Within r²SCAN, YNiAl (Pbcm) is found to have a ħω_p (intraband, unscreened) of 3.19 eV, a smallest principal Drude plasma energy ħω_p of 2.91 eV, a first (lowest) plasmon energy of 14.17 eV, a −ε1/ε2 at 633 nm of 0.19, a solar absorptance of an opaque sample of 42 % and a fraction of daylight transmitted by a 10-nm-thick film of 31 %.
RbCuUS3 (Cmcm) was studied in r²SCAN, where its average volume per atom equals 25.3 Å3/atom. Experimentally, it has a volume of 24.64 Å³/atom (153 K, diffraction).
Within r²SCAN, Sr5Au2O8 (I4/mmm) is found to have an in-plane (ab) electron effective mass of 0.44 m_e and a me* along c of 2.3 m_e.
WRu2Ir (Ama2) was studied in r²SCAN, where its average volume per atom equals 14.2 Å3/atom.
lithium iron silicate (Pmn21) was studied in r2SCAN+U, where its elastic stiffness constant C11 equals 245 GPa, its elastic stiffness constant C12 equals 75.4 GPa, its elastic stiffness constant C13 equals 73.1 GPa, its elastic stiffness constant C22 equals 142 GPa, its elastic stiffness constant C23 equals 47.4 GPa and its elastic stiffness constant C33 equals 147 GPa.
WCr7 (R-3m) was studied in r²SCAN, where its magnetic moment equals 0.00 μB/atom.
Within r²SCAN, CaMg4Rh (Pmma) is found to have a 400–700 nm absorption cross section per volume of a sphere in water in the small-particle limit of 26 μm²/μm³ and a 700–1350 nm absorption cross section per volume of a sphere in water in the small-particle limit of 4.1 μm²/μm³.
Within r²SCAN, the Mössbauer signal from 121Sb nuclei in SrAg6Sb2 (P4/mmm) is found to have a Sb isomer shift relative to InSb of -0.31 mm/s, a signed quadrupole coupling constant (QCC) of Sb of -11.77 mm/s, a Vzz at the Sb nucleus of 26.8 ×10²¹ V/m² and a quadrupole asymmetry parameter for antimony of 0.00.
Within r²SCAN, LaAu4Zn9 (I4/mcm) is found to have a DOS at EF with SOC of 0.34 per eV per atom.
Within r²SCAN, Ta5Nb4Rh2 (C2/m) is found to have a mean Bader charge on tantalum atoms of 0.23 e, a mean Bader charge on niobium atoms of 0.38 e and a mean Bader charge on rhodium atoms of -1.33 e.
Sr2PdCu3Ga4 (P-4m2) was studied in r²SCAN, where its shortest Cu–Ga distance equals 2.50 Å, its shortest Pd–Ga distance equals 2.50 Å and its shortest Sr–Cu distance equals 3.28 Å.
TiNbMnFe (F-43m) was studied in r²SCAN, where its Fe 3d PDOS per atom integrated over occupied states equals 6.9 and its centroid of the occupied Fe 3d PDOS (EF = 0) equals -2.23 eV.
Within r²SCAN, Sr3PdPt6B2 (R-3m) is found to have a shortest Pt–B distance of 2.18 Å, a shortest Pd–Pt distance of 2.86 Å, a shortest Sr–Pt distance of 3.17 Å and a shortest Sr–Pd distance of 3.27 Å.
Within r2SCAN+rVV10, C26H16N2S2 (P-1) is found to have a mean Bader basin volume V_Bader of C of 10.2 Å^3, a mean Bader basin volume V_Bader of H of 6.4 Å^3, a mean Bader basin volume V_Bader of N of 15.9 Å^3 and a mean Bader basin volume V_Bader of S of 24.7 Å^3.
Within r2SCAN+rVV10 shifted to the HSE06 gap, PbSbSe2F (P4/nmm) is found to have an ordinary refractive index at 589 nm of 2.30 and a RI at 589 nm (along c) of 3.17.
Within r²SCAN, Sc5IrPt2In2 (P4/mbm) is found to have a ρ × λ (worst axis) of 24.6 ×10⁻¹⁶ Ω m².
K3Pb2USe6 (C2/m) was studied in r2SCAN+rVV10, where its largest spin magnetic moment in an atom-centered sphere equals 1.35 μ_B.
Within r²SCAN, cubic potassium aluminate is found to have a K 3p PDOS per atom integrated over occupied states of 6.0, a normalized first moment of the occupied K 3p projected density of states about the VBM of -13.51 eV, an Al 3p PDOS per atom integrated over occupied states of 0.8, a normalized first moment of the occupied Al 3p projected density of states about the VBM of -2.92 eV, an O 2p PDOS per atom integrated over occupied states of 5.3 and a normalized first moment of the occupied O 2p projected density of states about the VBM of -2.02 eV.
Ce4N2Se3 (Pnma) was studied in r²SCAN, where its nitrogen site moment equals -0.04 μ_B.
Within r2SCAN+rVV10, C6H8O2 (C2/m) is found to have a hole band mass in a direction inclined at 5° to [001] of 4.3 m_e and a hole eff. mass (b direction) of 17 m_e.
Within r2SCAN+rVV10 shifted to the HSE06 gap, Rb4Na2BiP (P-6m2) is found to have a theoretical onset–gap separation (E_onset − E_gap) of 0.39 eV, a direct absorption edge (α = 10 μm⁻¹) of 1.86 eV, a direct absorption coefficient at 589 nm of 30 per μm and an ideal PCE at 0.5 μm absorber thickness (direct transitions only) of 10.0 %.
Within r²SCAN, SrScGe (P4/nmm) is found to have a Fermi-level DOS projected onto Sr 4d orbitals (per eV per Sr atom) of 0.10, a Fermi-level DOS projected onto Sc 3d orbitals (per eV per Sc atom) of 0.21, a Fermi-level DOS projected onto Ge 4s orbitals (per eV per Ge atom) of 0.001 and a Fermi-level DOS projected onto Ge 4p orbitals (per eV per Ge atom) of 0.029.
La4Mg3Sn (R-3m) was studied in r²SCAN, where its Fermi-level DOS projected onto La 5d orbitals (per eV per La atom) equals 1.41, its Fermi-level DOS projected onto La 4f orbitals (per eV per La atom) equals 0.13, its Fermi-level DOS projected onto Sn 5s orbitals (per eV per Sn atom) equals 0.028 and its Fermi-level DOS projected onto Sn 5p orbitals (per eV per Sn atom) equals 0.40.
HgAlBr4 (P-1) was studied in r2SCAN with spin–orbit coupling, where its valence-band spin-splitting energy equals 0.00 meV, its valence-band linear Rashba/Dresselhaus spin-splitting coefficient equals 0.00 eV Å, its CB spin splitting equals 0.00 meV and its spin-splitting parameter α of the conduction band equals 0.00 eV Å.